According to HSE06@PBE, MgZnO2 (space group C2/m) (-3.6% uniaxial strain along [100]) has a calculated smallest direct gap of 4.454 eV. Experiment gives MgZnO2 (alloy, P63mc) a band gap of 4.5 eV (film).